PBEsol run on PtCu3 (Pm-3m), +2.4% axial strain in the [001] direction finished: volume = 12.4 A^3/atom
PBE run on rock-salt RbBr (Fm-3m) finished: bulk elastic modulus = 12 GPa; vs experimental value: bulk modulus = 13.2 GPa (ultrasonic)
PBE run on rock-salt CaSe (Fm-3m), +2.25% uniaxial strain along [001] (remark: doubtful) finished: m_e* = 0.41 m₀
PET-OMAD-S (machine-learned potential) run on YCd (Pm-3m) finished: G_H = 24.02 GPa, Young's modulus (Voigt–Reuss–Hill average) = 63.29 GPa, single-crystal elastic constant C11 = 72.76 GPa, single-crystal elastic constant C12 = 50.40 GPa, single-crystal elastic constant C44 = 39.82 GPa, Poisson's ratio (Hill) = 0.318
PET-OMAD-S (machine-learned potential) run on HgCdSeTe (Pmm2) finished: bulk elastic modulus = 45 GPa
PBEsol run on PbFI (P4/nmm) finished: hole effective mass (harmonic mean over directions) = 0.896 m₀, G_H = 12.15 GPa, Young's modulus (Voigt–Reuss–Hill average) = 30.29 GPa, single-crystal elastic constant C11 = 60.17 GPa, single-crystal elastic constant C12 = 21.52 GPa
PBEsol run on B2 YIr (Pm-3m) (remark: without LO-TO splitting) finished: ω_max(Γ) = 150 cm^-1
PBEsol run on ZrOs (Pm-3m) finished: volume = 17.1 A^3/atom; vs experimental value: volume = 17.37 Å³/atom (diffraction)